{"compound": "NiGaF7", "space_group": "P-1", "system": "(001) surface", "method": "r2SCAN+rVV10", "remark": "a learned potential puts a cut that couldn't be used 0.12 J/m² lower", "ionization energy (IE) calculated with a semilocal XC functional [eV]": 10.76, "semilocal electron affinity χ = E_vac − EC [eV]": 9.94}
{"compound": "Ta7MoN8", "space_group": "P-6m2", "method": "r2SCAN", "E_f [eV atom⁻¹]": -1.23}
{"compound": "PbY8Ta3O21", "space_group": "C2", "system": "(111) surface", "method": "r2SCAN", "remark": "may be polar", "E_surf [J/m²]": 1.24}
{"compound": "Mo6Mg3Rb2O16", "space_group": "P63/mmc, No. 194", "method": "r2SCAN", "mean atomic volume [Å³/atom]": 13.0}
{"compound": "CdCl2", "space_group": "R-3m", "method": "r2SCAN0", "calculated electronic band gap [eV]": 6.18, "measured": "band gap = 6.4 eV (single crystal, near-normal-incidence reflectance)"}
{"compound": "AlRb3O3", "space_group": "P21/c, No. 14", "method": "r2SCAN", "calculated density [g/cc]": 3.89, "energy relative to competing phases [meV/atom]": 17, "cohesive energy [eV atom⁻¹]": 4.14}
{"compound": "Be6KI13", "space_group": "R-3, No. 148", "method": "HSE06", "calculated smallest direct gap [eV]": 3.59}
{"compound": "SnBeAg2S4", "space_group": "I-42m, No. 121", "system": "(112) face", "method": "r2SCAN", "remark": "may be polar", "E_surf [J/m²]": 0.48}
{"compound": "OsRu3Zr2Si2", "space_group": "Pn-3m, No. 224", "method": "DD-RSH-CAM with spin-orbit coupling", "calculated Eg^dir − Eg (DD-RSH-CAM) [eV]": 0.00}
{"compound": "Al6Co", "space_group": "Cmcm, No. 63", "system": "(110) face, no spin", "method": "r2SCAN", "work function Φ [eV]": 4.38}
{"compound": "Zn2TaN3", "space_group": "Cmc21", "method": "HSE06", "calculated smallest direct gap [eV]": 3.67, "calculated density [g/cc]": 7.71, "energy relative to competing phases [meV/atom]": -66}
{"compound": "PbCa2O4", "space_group": "Fd-3m, No. 227", "method": "r2SCAN", "magnetic moment [μ_B/atom]": 0.00}